Computed values

Calculations on RbAgScBr6 [#149] with HSE06 hybrid DFT yield a calculated band gap of 0.21 eV.
With r²SCAN+rVV10 with HSE06 band edges, we obtain for YCuS2(101)/Bi2Se3O10(100) (remark: this method missed its lab check) a conduction offset (film less substrate) of 1.54 eV.
With r2SCAN meta-GGA, we obtain for the 197Au Mössbauer spectrum of UAu2Sn [#139] a quadrupole splitting (Au) of -0.14 mm/s, a field gradient Vzz (Au) of -1.33 ×10²¹ V/m² and a field gradient's asymmetry (Au) of 0.09.
With r2SCAN meta-GGA, we obtain for Cs2KRhOF5 [#107] an electron density of states mass of 7.6 m_e, an effective density of conduction states at 300 K of 5.2e+20 per cm³, a distance to the next conduction band of its spin of 0.00 eV, a distance to the conduction bottom of the other spin of 1.07 eV, a hole mass of 10 m_e and a hole density of states mass of 6.2 m_e.
Calculations on CeAgI4 [#10] with r²SCAN+rVV10 yield an energy above hull of 45 meV/atom.
Calculations on a native B interstitial (B_i) in B2CS [#122] with HSE06 hybrid DFT (remark: further charges may be stable) yield a transition level above valence band (+1/0) of 1.29 eV and a transition level below conduction band (+1/0) of 0.93 eV.
With r2SCAN meta-GGA, we obtain for BaCa2Ga2 [#12] a quadrupole coupling size (Ca) of 2.21 MHz, a highest NQR line (Ca) of 0.458 MHz, a field gradient Vzz (Ga) of 4.34 ×10²¹ V/m², a field gradient's asymmetry (Ga) of 0.19, a quadrupole coupling size (Ga) of 17.9 MHz and a highest NQR line (Ga) of 9.02 MHz.
With r²SCAN + spin-orbit coupling, we obtain for CrCoAs [#62] an orbital moments (spins along b, Cr) of -0.005 μB, an orbital moments (spins along b, Co) of 0.036 μB and an orbital moments (spins along c, Cr) of -0.006 μB.
With r2SCAN meta-GGA, we obtain for the 193Ir Mössbauer spectrum of double perovskite LiNd2IrO6 a quadrupole splitting (Ir) of 3.78 mm/s, a field gradient Vzz (Ir) of 24.3 ×10²¹ V/m² and a field gradient's asymmetry (Ir) of 0.20.
With r²SCAN+rVV10, we obtain for Au2GeS3 [#36] an ideal switching field upper bound of 43.9 MV/cm.
With r²SCAN shifted to the HSE06 gap + spin-orbit coupling, we obtain for CsTlSe4 [#8] a refractive index at long wavelengths of 5.11.
Calculations on F on O's site in HgCdO2 [R-3m] (in equilibrium with the phases into which the crystal would decompose) with r²SCAN with HSE06 band edges (remark: further charges may be stable) yield a formation energy with Fermi level in mid gap of 0.46 eV.
Calculations on YPt2B [P6222] with r2SCAN meta-GGA yield a field gradient Vzz (Pt) of 17.9 ×10²¹ V/m² and a field gradient's asymmetry (Pt) of 0.39.
Calculations on the 197Au Mössbauer spectrum of YZrAu4Zn2 [#123] with r2SCAN meta-GGA yield a quadrupole splitting (Au) of -0.31 mm/s, a field gradient Vzz (Au) of -2.80 ×10²¹ V/m² and a field gradient's asymmetry (Au) of 0.52.
Calculations on Pd(AsF6)2 [#2] with r²SCAN+rVV10 yield a rms displacement along one axis at 0 K (Pd) of 0.039 Å, a rms displacement along one axis at 0 K (As) of 0.042 Å and a rms displacement along one axis at 0 K (F) of 0.067 Å.
With HSE06 + spin-orbit coupling, we obtain for p-type conduction in MgCd7O8 [#156] a Seebeck coefficient at 300 K (doping 1e+18 per cm³) of 637 μV/K, a Seebeck coefficient at 300 K (doping 1e+19 per cm³) of 439 μV/K, a Seebeck coefficient at 300 K (doping 1e+20 per cm³) of 249 μV/K and a Seebeck coefficient at 300 K (doping 1e+21 per cm³) of 92 μV/K.
Calculations on Mg incorporated on the In sublattice (Mg_In) in Ba3In2O6 [#139] (at the defect's most favorable μ limit) with r²SCAN with HSE06 band edges yield a formation energy with Fermi level at valence band top (charge 0) of 1.02 eV and a formation energy with Fermi level at valence band top (charge -1) of 1.68 eV.
With HSE06 hybrid DFT, we obtain for Ti3TeCl7 [#156] a sizes of the largest moments within atomic spheres (Ti) of 0.83 μB.
With r²SCAN+rVV10, we obtain for the bismuth phosphate (10-10)/aluminum arsenide (110) interface a work of separation of 1.14 J/m² and an interface dipole of -0.09 eV.
With r²SCAN+rVV10, we obtain for CdZn4Te4Se [#44] a rms displacement along one axis at 0 K (Cd) of 0.047 Å, a rms displacement along one axis at 0 K (Zn) of 0.050 Å, a rms displacement along one axis at 0 K (Te) of 0.040 Å and a rms displacement along one axis at 0 K (Se) of 0.044 Å.
With r2SCAN meta-GGA, we obtain for Sr2Co2GaC [Immm] (remark: The state that began with all its spins parallel has lost its moments, and lies 78 meV per spin above this order in r2SCAN, which is far less than parallel spins do in the model. So its spins don't follow the model, and none of these values can be relied on) a Neel temperature of 264 K and a fastest magnon speed of 160 km/s.
Calculations on Cs2HgZn2Br6 [#2] with r²SCAN+rVV10 yield a field gradient Vzz (Hg) of -5.50 ×10²¹ V/m² and a field gradient's asymmetry (Hg) of 0.66.
Calculations on Nb2MnNi3 [P63/mmc] with r²SCAN + spin-orbit coupling yield an orbital moments (spins along c, Mn) of 0.004 μB, an orbital moments (spins along c, Ni) of 0.017 μB, an orbital moments (spins along a, Nb) of -0.003 μB, an orbital moments (spins along a, Mn) of 0.015 μB and an orbital moments (spins along a, Ni) of 0.009 μB.
With r²SCAN+U, we obtain for CuAu2F12 [C2/c] a field gradient Vzz (Au) of -10.0 ×10²¹ V/m² and a field gradient's asymmetry (Au) of 0.44.
Calculations on V2P3O10 [P21/m] with r²SCAN + spin-orbit coupling yield a magnetic anisotropy constant of 0.060 MJ/m³ and a magnetic anisotropy energy of 0.033 meV per magnetic atom.
Calculations on glassy Fe71Cr10B19 with r2SCAN meta-GGA (remark: a learned potential made the glass) yield a Young's modulus of 140.503 GPa.
Calculations on the 197Au Mössbauer spectrum of La4PtAgAu2 [#166] with r2SCAN meta-GGA yield a quadrupole splitting (Au) of 0.38 mm/s, a field gradient Vzz (Au) of 3.55 ×10²¹ V/m² and a field gradient's asymmetry (Au) of 0.00.
Calculations on Y2WIr3 [#194] with r2SCAN meta-GGA yield a field gradient Vzz (Ir) of -14.0 ×10²¹ V/m² and a field gradient's asymmetry (Ir) of 0.60.
With r²SCAN+rVV10, we obtain for C6H4Cl2N2NiS [#51] a Neel temperature of 15 K, a mean field temperature of 55 K and a Curie Weiss temperature of 28 K. As measured, it has a Curie-Weiss temperature of 22 K (give or take 2, fitted above 150 K, from the magnetic susceptibility, on a powder).
With r²SCAN + spin-orbit coupling, we obtain for p-type conduction in Cd(CH4N2S)2(SCN)2 [#2] (remark: The holes are so heavy that they may hop rather than move in bands, which the calculation assumes) a highest power factor over relaxation time (300 K) of 11 ×10¹⁰ W/(m K² s) and a highest power factor over relaxation time (900 K) of 17 ×10¹⁰ W/(m K² s).
With r2SCAN meta-GGA, we obtain for Nb2Mn3Ir [#5] an energy of formation of -0.27 eV per atom.
Calculations on Ag2Al2SeS3 [#5] with r2SCAN meta-GGA yield a powder d of 4.73 pm/V, a largest d with pump and harmonic polarised alike of 7.73 pm/V and a Miller ratio of 0.052 pm/V.